DFT results

r2SCAN meta-GGA gives GaPdS₈W₄ in #216 a longitudinal wave velocity of the polycrystalline aggregate of 4.566 km s⁻¹, a polycrystalline shear wave velocity of 1.705 km s⁻¹ and a Debye temperature from elastic wave velocities of 218.9 K.
SevenNet-l3i5 (machine-learned potential) predicts that periclase (MgO) has a longitudinal wave velocity of the polycrystalline aggregate of 8.766 km s⁻¹, a polycrystalline shear wave velocity of 5.350 km s⁻¹ and a Debye temperature from elastic wave velocities of 826.8 K. As measured, it has a longitudinal speed of sound of 9.7 km/s (periclase, 298 K, isotropic aggregate (VRH)), a transverse speed of sound of 6.049 km/s (rock salt, 300 K, Hill average from single-crystal constants, ultrasonic pulse) and a Debye temperature of 940 K (from elastic constants, low-temperature limit).
PET-OMat-S (machine-learned potential) gives RhIn2 in Fm-3m a longitudinal wave velocity of the polycrystalline aggregate of 3.910 km s⁻¹, a polycrystalline shear wave velocity of 1.837 km s⁻¹ and a Debye temperature from elastic wave velocities of 220.3 K.
r2SCAN meta-GGA predicts that CrIr₂Ru in #123 (remark: doubtful) has a longitudinal wave velocity of the polycrystalline aggregate of 5.780 km s⁻¹, a polycrystalline shear wave velocity of 3.480 km s⁻¹ and a Debye temperature from elastic wave velocities of 478.1 K.
r2SCAN meta-GGA gives O₄TiV in #31 a longitudinal wave velocity of the polycrystalline aggregate of 5.908 km s⁻¹, a polycrystalline shear wave velocity of 3.410 km s⁻¹ and a Debye temperature from elastic wave velocities of 507.3 K.
MACE-MPA-0 (machine-learned potential) gives HfIrMnSn in #216 a longitudinal wave velocity of the polycrystalline aggregate of 3.812 km s⁻¹, a polycrystalline shear wave velocity of 1.623 km s⁻¹ and a Debye temperature from elastic wave velocities of 213.3 K.
r2SCAN meta-GGA predicts that CoRh in #62 has a longitudinal wave velocity of the polycrystalline aggregate of 5.796 km s⁻¹, a polycrystalline shear wave velocity of 2.874 km s⁻¹ and a Debye temperature from elastic wave velocities of 412.8 K.
PET-OMat-S (machine-learned potential) predicts that MgFeIr2 in Fm-3m has a longitudinal wave velocity of the polycrystalline aggregate of 4.942 km s⁻¹, a polycrystalline shear wave velocity of 2.657 km s⁻¹ and a Debye temperature from elastic wave velocities of 364.6 K.
CHGNet 0.3.0 (machine-learned potential) predicts that rock-salt ZrN in Fm-3m has a longitudinal wave velocity of the polycrystalline aggregate of 6.319 km s⁻¹, a polycrystalline shear wave velocity of 2.598 km s⁻¹ and a Debye temperature from elastic wave velocities of 379.4 K. When ZrN (Fm-3m) is measured, the Debye temperature is 515 K (calorimetric, heat capacity).
MACE-MPA-0 (machine-learned potential) gives PdRhTi₆ in #200 a longitudinal wave velocity of the polycrystalline aggregate of 5.407 km s⁻¹, a polycrystalline shear wave velocity of 2.307 km s⁻¹ and a Debye temperature from elastic wave velocities of 309.2 K.
HISS gives BiIrTi₆ in #200 a longitudinal wave velocity of the polycrystalline aggregate of 5.338 km s⁻¹, a polycrystalline shear wave velocity of 2.697 km s⁻¹ and a Debye temperature from elastic wave velocities of 352.3 K.
r2SCAN meta-GGA predicts that CoNiTaTi in #216 has a longitudinal wave velocity of the polycrystalline aggregate of 5.293 km s⁻¹, a polycrystalline shear wave velocity of 2.722 km s⁻¹ and a Debye temperature from elastic wave velocities of 376.2 K.
MACE-MPA-0 (machine-learned potential) gives Co₄NbPt in #216 a longitudinal wave velocity of the polycrystalline aggregate of 5.395 km s⁻¹, a polycrystalline shear wave velocity of 2.765 km s⁻¹ and a Debye temperature from elastic wave velocities of 396.5 K.
PET-OMat-S (machine-learned potential) predicts that PuPt2 in Fd-3m has a longitudinal wave velocity of the polycrystalline aggregate of 3.544 km s⁻¹, a polycrystalline shear wave velocity of 1.840 km s⁻¹ and a Debye temperature from elastic wave velocities of 229.5 K.
PET-MAD-S 1.6 (machine-learned potential) predicts that HgKRbTe in #216 has a longitudinal wave velocity of the polycrystalline aggregate of 2.328 km s⁻¹, a polycrystalline shear wave velocity of 1.315 km s⁻¹ and a Debye temperature from elastic wave velocities of 129.7 K.
GGA-PBEsol predicts that InAlB2N4 in P3m1 has a longitudinal wave velocity of the polycrystalline aggregate of 8.157 km s⁻¹, a polycrystalline shear wave velocity of 4.082 km s⁻¹ and a Debye temperature from elastic wave velocities of 650.6 K.
PET-OMat-S (machine-learned potential) gives A15 PtV₃ a longitudinal wave velocity of the polycrystalline aggregate of 5.550 km s⁻¹, a polycrystalline shear wave velocity of 2.856 km s⁻¹ and a Debye temperature from elastic wave velocities of 395.8 K.
PET-OMat-S (machine-learned potential) predicts that AlNiTi₆ in #200 has a longitudinal wave velocity of the polycrystalline aggregate of 5.957 km s⁻¹, a polycrystalline shear wave velocity of 3.041 km s⁻¹ and a Debye temperature from elastic wave velocities of 403.7 K.
vdW-DF-cx gives CuSnSb in F-43m a longitudinal wave velocity of the polycrystalline aggregate of 3.383 km s⁻¹, a polycrystalline shear wave velocity of 1.279 km s⁻¹ and a Debye temperature from elastic wave velocities of 151.0 K.
SevenNet-0 (machine-learned potential) gives OPtTi₃ in #221 a longitudinal wave velocity of the polycrystalline aggregate of 4.992 km s⁻¹, a polycrystalline shear wave velocity of 1.852 km s⁻¹ and a Debye temperature from elastic wave velocities of 261.1 K.
PET-OMat-S (machine-learned potential) gives NbRu2Li in Fm-3m a longitudinal wave velocity of the polycrystalline aggregate of 5.419 km s⁻¹, a polycrystalline shear wave velocity of 2.541 km s⁻¹ and a Debye temperature from elastic wave velocities of 350.6 K.
SevenNet-0 (machine-learned potential) predicts that Co7Au in Fm-3m (remark: doubtful: the cell is unstable against strain in DFT) has a longitudinal wave velocity of the polycrystalline aggregate of 4.965 km s⁻¹, a polycrystalline shear wave velocity of 2.317 km s⁻¹ and a Debye temperature from elastic wave velocities of 339.4 K.
r2SCAN meta-GGA gives AlB2-type CrB2 in P6/mmm a longitudinal wave velocity of the polycrystalline aggregate of 9.878 km s⁻¹, a polycrystalline shear wave velocity of 6.148 km s⁻¹ and a Debye temperature from elastic wave velocities of 1015 K. Experimentally, it has a Debye temperature of 726 K.
MACE-MPA-0 (machine-learned potential) predicts that BaCaO₈Y₄ in #216 has a longitudinal wave velocity of the polycrystalline aggregate of 5.898 km s⁻¹, a polycrystalline shear wave velocity of 2.908 km s⁻¹ and a Debye temperature from elastic wave velocities of 376.8 K.